When trigonal C5Si (P3m1, no. 156) (under biaxial strain of -1.5% in the (0001) plane) is calculated with PBE, the computed energy band gap is 0.8 eV.
When a sheet of GeSe (+3.2% biaxial strain in its plane) is calculated with HSE06@PBE, the ionization potential (IP) is 5.0 eV.
We ran PBEsol on RbCeOSe (Pmm2) and found that its average volume per atom is 30 Å³/atom.
We ran PBEsol on tetragonal barium peroxide (I4/mmm, no. 139) (ε_[100] = +2%, uniaxial) and found that its lowest Γ-point phonon frequency excluding acoustic modes (imaginary reported as negative) is 141.1 1/cm, its average high-frequency dielectric constant is 3.670 and its mean long-wavelength refractive index is 1.916. In experiments on unstrained BaO2 (I4/mmm), the refractive index is 1.85 (at 589 nm, greatest principal value).
We ran PBEsol on monoclinic Mg2SnGeO6 (Cm, no. 8) (under biaxial strain of -0.8% in the (100) plane) and found that its maximum first-shell bond length around germanium is 1.856 Å and its strain along the (100) plane normal is 0.883 %.
When tetragonal PbLiOF (P4/nmm, no. 129) is calculated with PBE, the electron effective mass is 0.94 m_0.
When rhombohedral Al2InGaO6 (R3, no. 146) is calculated with r2SCAN+rVV10, the computed energy band gap is 3.5 eV.
We ran PBEsol on rhombohedral ordered Ge0.25Si0.75 (R3m, no. 160) (under biaxial strain of +0.75% in the (0001) plane) and found that its average volume per atom is 21 Å³/atom.
When rhombohedral NbVC2 (R-3m, no. 166) is calculated with PBE, the average volume per atom is 10 Å³/atom.
When L10 NiCu (P4/mmm, no. 123) is calculated with PBEsol, the average volume per atom is 11 Å³/atom.
We ran LDA on tetragonal MnNiAl2 (P4/mmm, no. 123) and found that its total magnetic moment per atom is 0.5 μ_B/atom. In the lab, Ni0.5Mn0.5Al (alloy, Pm-3m) shows a saturation moment per atom of 0.385 μB (4 K, vibrating sample magnetometry).
We ran PBE on rhombohedral Mg4Zn3O7 (R3m, no. 160) and found that its computed Eg^dir is 2.170 eV.
We ran PET-OMat-S (machine-learned potential) on orthorhombic ordered Hf0.5Ti0.5N (Pmmn, no. 59) and found that its E_form is -1.7 eV atom⁻¹.
When BaEuAl8 (Cmmm) is calculated with PET-OMat-S (machine-learned potential), the lowest Γ-point phonon frequency excluding acoustic modes (imaginary reported as negative) is 60.88 1/cm.
When KRbInNaCl6 (F-43m) is calculated with PBEsol+D3, the computed energy band gap is 3.0 eV.
When monoclinic SnGeSSe (Pm, no. 6) (under biaxial strain of +3% in the (001) plane) is calculated with LDA (remark: doubtful), the electron effective mass is 0.26 m_0.